{"formula": "alpha-germanium nitride", "case": "C(N) (site 3 of 4), 1 in 16", "xc": "r2SCAN+D3(BJ)", "total magnetic moment per cell [Bohr magnetons]": 1, "highest spin moment of any atom [Bohr magnetons]": 0.469}
{"formula": "orthorhombic platinum silicide", "case": "(001) facet, 6.0 Å film", "experiment": "PtSi (Pnma): work function 4.97 eV", "xc": "PBE", "vacuum work function [eV]": 4.71}
{"formula": "hexagonal diamond (carbon)", "experiment": "C (diamond, Fd-3m): smallest direct gap 7.3 eV", "xc": "vdW-DF", "calculated minimum vertical band gap [eV]": 5.169}
{"formula": "ordered Sn0.25Si0.75", "sg": "R-3m", "case": "In(Sn), 1 in 8", "xc": "r2SCAN+SOC", "density of states within about 0.4 eV of the Fermi energy [states/eV per atom]": 0.079}
{"formula": "MgZnSSe", "sg": "P3m1", "case": "neutral Mg vacancy, 36-atom cell", "xc": "HSE06", "remark": "doubtful", "calculated largest energy gap near the Fermi level [eV]": 1.972, "total magnetic moment per cell [Bohr magnetons]": 2, "highest spin moment of any atom [Bohr magnetons]": 0.353}
{"formula": "Zr2Ga", "sg": "I4/mcm", "experiment": "formation enthalpy -160 kJ/mol, or -0.553 eV per atom (give or take 0.022, by direct synthesis calorimetry)", "xc": "PET-MAD-S 1.6 (machine-learned potential)", "E_form [eV per atom]": -0.56}
{"formula": "W2Mo", "sg": "P-3m1", "case": "(10-10) facet, 7.7 Å film", "xc": "PBEsol", "vacuum work function [eV]": 4.48}
{"formula": "Zr2Al", "sg": "I4/mcm", "case": "neutral V(Al), 24-atom cell, Al-rich", "xc": "PBE", "energy of formation [eV]": 2.22}